DFT-HSE06 run on Al4As3Bi in P-43m finished: calculated smallest valence-to-conduction band gap at the same k-point = 1.002 eV
r2SCAN0 run on AsNa2PS4 in P1, under uniaxial strain of +2% in the [001] direction finished: calculated smallest valence-to-conduction band gap at the same k-point = 3.201 eV
DFT (LDA) run on PtS4Ti in P-3m1 (remark: doubtful: the gap is so narrow that the bands may be crossed or inverted) finished: calculated smallest valence-to-conduction band gap at the same k-point = 0.349 eV
LAK run on Br4Cl2Rb2Sn in C2/m finished: calculated smallest valence-to-conduction band gap at the same k-point = 2.300 eV
r2SCANh+SOC run on LuO4Sb in C2/m finished: calculated smallest valence-to-conduction band gap at the same k-point = 4.489 eV
rSCAN run on β-Mg2Si finished: calculated smallest valence-to-conduction band gap at the same k-point = 2.333 eV [experiment: smallest direct gap 2.27 eV (antifluorite, E0 transition at k = 0, tentative assignment, electroreflectance)]
DFT (LDA) run on CaLiP in P4/nmm finished: calculated smallest valence-to-conduction band gap at the same k-point = 0.967 eV
DSH run on CdCsNaTe2 in I-4m2 finished: calculated smallest valence-to-conduction band gap at the same k-point = 2.350 eV
BEEF-vdW run on AsGaIn2P2 in I-4m2, biaxially strained by +1.5% in the (001) plane (remark: doubtful: the gap is so narrow that the bands may be crossed or inverted) finished: calculated smallest valence-to-conduction band gap at the same k-point = 0.125 eV
DD-RSH-CAM run on 4H-SZn, at p = 7.5 GPa finished: calculated smallest valence-to-conduction band gap at the same k-point = 4.348 eV [experiment: SZn (4H, P63mc) at ambient pressure: band gap 3.85 eV]
DD-r2SCANH run on ordered Cd0.25Hg0.25Zn0.5S in I-42m, fixed MgHgZn2S4 cell finished: calculated smallest valence-to-conduction band gap at the same k-point = 2.482 eV
GLLB-SC run on Ge5S2SnTe4 in Cm, under uniaxial strain of +1% in the [100] direction finished: calculated smallest valence-to-conduction band gap at the same k-point = 0.776 eV
r2SCAN50 run on PbPt4Si3Ti4 in I-42m, fixed Ti4Pt4GeSi3 cell finished: calculated smallest valence-to-conduction band gap at the same k-point = 3.473 eV
HSE06+D3 run on ordered GaTe0.5Se0.5 in P-6m2 finished: calculated smallest valence-to-conduction band gap at the same k-point = 1.017 eV [experiment: GaTe0.5Se0.5 (alloy, monoclinic, C2/m): band gap 1.8 eV (nanostructure, photoluminescence)]
r2SCAN-L run on HRbS in I4/m finished: calculated smallest valence-to-conduction band gap at the same k-point = 3.822 eV
DFT-HSE06 run on Bi2CsF7 in Cmmm, under uniaxial strain of -0.75% in the [001] direction finished: calculated smallest valence-to-conduction band gap at the same k-point = 4.934 eV, elastic strain energy = 0.472 meV atom⁻¹, σ_uniaxial (tensile > 0) = -1.008 GPa